Calculated properties

FrK2F3 (P-3m1), +2.4% uniaxial strain along [0001], other dimensions held / SG4 / lowest zone-center optical phonon frequency (negative if imaginary): 45.00 cm^-1 / mean high-frequency relative permittivity: 2.225 / zero-frequency electronic refractive index (directional average): 1.492 / birefringence (ne − no): -0.034
Hf2CrIn (P4/mmm) / HSE06 hybrid DFT / lowest zone-center optical phonon frequency (negative if imaginary): 77.42 cm^-1
CuSi (Immm, orthorhombic), at a pressure of 10 GPa / r2SCAN meta-GGA / lowest zone-center optical phonon frequency (negative if imaginary): 104.2 cm^-1
HfSn2Te6 (P-3m1, trigonal), +2% biaxial (0001) strain at constant perpendicular cell length / rVV10 / lowest zone-center optical phonon frequency (negative if imaginary): 10.49 cm^-1
Ta3Co (P4/mmm, tetragonal) / r2SCAN meta-GGA / lowest zone-center optical phonon frequency (negative if imaginary): 101.7 cm^-1
ordered Cd0.2Hg0.4Zn0.4Se (Imm2, orthorhombic) / DFT (PBEsol) / lowest zone-center optical phonon frequency (negative if imaginary): 16.80 cm^-1 / mean phonon thermal conductivity κph at a temperature of 300 K: 1.246 W/m-K / directionally averaged lattice thermal conductivity at 300 K without isotope scattering: 1.264 W/m-K
Sc2ZnIn (P4/mmm, tetragonal), applied [100]–[001] shear of +2.25% / SevenNet-l3i5 (machine-learned potential) / lowest zone-center optical phonon frequency (negative if imaginary): 78.52 cm^-1
WSe2 (P63mc, hexagonal) / r²SCAN+D3(BJ) / lowest zone-center optical phonon frequency (negative if imaginary): 10.86 cm^-1 / mean phonon thermal conductivity κph at a temperature of 300 K: 36.07 W/m-K / lattice thermal conductivity perpendicular to the c axis at 300 K: 53.43 W/m-K / directionally averaged lattice thermal conductivity at 300 K without isotope scattering: 38.85 W/m-K; vs measured: WSe2 (P63/mmc): thermal conductivity = 40 W/(m K) (in the basal plane, 295 K, time-domain thermoreflectance); WSe2 (phase not stated): thermal conductivity = 0.05 W/(m K) (along c, record low value, not typical of bulk crystal)
YZn2Al2 (I4/mmm, tetragonal) / DFT (PBEsol) / lowest zone-center optical phonon frequency (negative if imaginary): 101.6 cm^-1
Na2LiAg3C6 (R32, rhombohedral) / DFT (PBEsol) / lowest zone-center optical phonon frequency (negative if imaginary): 33.38 cm^-1 / mean high-frequency relative permittivity: 3.846 / zero-frequency electronic refractive index (directional average): 1.961 / birefringence (ne − no): 0.519
NaLi2P (Fm-3m, cubic) / vdW-DF-cx / lowest zone-center optical phonon frequency (negative if imaginary): 196.7 cm^-1
YSc3In2N6 (P3m1), +1.5% biaxial strain in the (10-10) plane / HSE06 hybrid DFT / lowest zone-center optical phonon frequency (negative if imaginary): 71.44 cm^-1
ordered ZnGe0.5Si0.5N2 (I-4, tetragonal) / DFT-LDA / lowest zone-center optical phonon frequency (negative if imaginary): 178.2 cm^-1
Ge4PbC3 (P3m1, trigonal), using the Ge4SnC3 cell parameters / DFT (PBEsol) / lowest zone-center optical phonon frequency (negative if imaginary): 48.85 cm^-1
SrLa2Hg3 (P4/mmm, tetragonal) / PET-MAD-S 1.6 (machine-learned potential) / lowest zone-center optical phonon frequency (negative if imaginary): 38.75 cm^-1
Mg2La (Fd-3m, cubic), using the Mg2Y cell parameters / HSE06 hybrid DFT / lowest zone-center optical phonon frequency (negative if imaginary): 56.85 cm^-1